Benchmark for Mn3V2Si3O12 garnet

Volume
- experiment: 10.35 Å³/atom (diffraction)
- calculated, r²SCAN+U: 10.39 Å³/atom